Computed values

## scandium(III) oxide [C2/m, #12], -3.6% uniaxial strain along [001]
PET-OMat-S (machine-learned potential) results
cell volume per atom: 12.1 Å³/atom
expt.: unstrained Sc2O3 (Ia-3): volume = 11.80 Å³/atom (diffraction)

## Pb3S2Se [I4/mmm, #139]
SevenNet-0 (machine-learned potential) results
cell volume per atom: 28.1 Å³/atom

## O6SnSr2Ti [P4/m, #83], -0.75% biaxial strain in the (110) plane
PET-OMat-S (machine-learned potential) results
cell volume per atom: 12.9 Å³/atom

## ordered K0.5Li0.5TaO3 [R3, #146], at 6 GPa
SevenNet-l3i5+D3(BJ) (machine-learned potential) results
cell volume per atom: 11.7 Å³/atom

## Cu3InO7Sr2 [Pmmm, #47], +1% uniaxial strain along [001]
PBE results
cell volume per atom: 12.7 Å³/atom

## AlN3ScY [P2/c, #13], at 15 GPa
PET-MAD-S 1.6+D3(BJ) (machine-learned potential) results
cell volume per atom: 10.6 Å³/atom

## RbAgIn2Br8 [P-1], at 4 GPa
SevenNet-0 (machine-learned potential) results
cell volume per atom: 28.5 Å³/atom

## alpha-elemental tin, at 1.5 GPa
MACE-MPA-0 (machine-learned potential) results
cell volume per atom: 34.5 Å³/atom
expt.: Sn (Fd-3m) at ambient pressure: volume = 34.19 Å³/atom (diffraction)

## CdHgAsCl [P3m1], at 0.5 GPa
revPBE+D3(BJ) results
cell volume per atom: 29.5 Å³/atom

## Cd2SSe [P-4m2]
CHGNet 0.3.0 (machine-learned potential) results
cell volume per atom: 28.0 Å³/atom

## SbAl2P3 [P3m1]
PBE results
cell volume per atom: 24.1 Å³/atom

## ordered Ba0.5Ca0.5ZrO3 [Cmmm, #65]
MACE-MPA-0 (machine-learned potential) results
cell volume per atom: 14.7 Å³/atom

## Ag2AlCu [P2/m, #10]
EAM (force field) results
remark: doubtful
cell volume per atom: 15.9 Å³/atom

## GaLiS4V [Imma, #74], +1% biaxial strain in the (100) plane
SevenNet-l3i5 (machine-learned potential) results
cell volume per atom: 18.9 Å³/atom

## CaCr3O7 [Pmmn, #59]
PBE+U results
cell volume per atom: 13.1 Å³/atom

## LiNbO3-type lithium metatantalate, +2.25% biaxial strain in the (0001) plane
PBE results
cell volume per atom: 11.2 Å³/atom
expt.: unstrained LiTaO3 (R3c): volume = 10.57 Å³/atom (293 K, diffraction)

## Nb2O8VW [Cmm2, #35]
PBEsol results
cell volume per atom: 11.1 Å³/atom

## elemental bismuth [P4/nmm, #129]
MACE-MPA-0 (machine-learned potential) results
cell volume per atom: 34.8 Å³/atom
expt.: Bi (R-3m): volume = 35.39 Å³/atom (diffraction)

## Hf3O8V [C2/m, #12], +2% uniaxial strain along [010]
PBEsol results
cell volume per atom: 11.8 Å³/atom

## LaRu3Si2 [P6/mmm, #191]
optB86b-vdW results
cell volume per atom: 16.6 Å³/atom
expt.: LaRu3Si2 (P63/m): volume = 16.55 Å³/atom (diffraction)

## alpha-silver orthovanadate, -0.75% biaxial strain in the (001) plane
PET-OMAD-S+D3(BJ) (machine-learned potential) results
cell volume per atom: 13.3 Å³/atom
expt.: unstrained Ag3VO4 (C2/c): volume = 14.55 Å³/atom (153 K, diffraction)

## ordered BaZr0.5Ti0.5O3 [Fm-3m, #225], +0.5% uniaxial strain along [001]
PET-MAD-S 1.6 (machine-learned potential) results
cell volume per atom: 13.8 Å³/atom

## defect chalcopyrite mercury gallium sulfide
PBE+D3(BJ) results
cell volume per atom: 22.6 Å³/atom
expt.: volume = 22.21 Å³/atom (diffraction)

## ordered InSb0.75As0.25 [P3m1, #156]
PBE results
cell volume per atom: 34.8 Å³/atom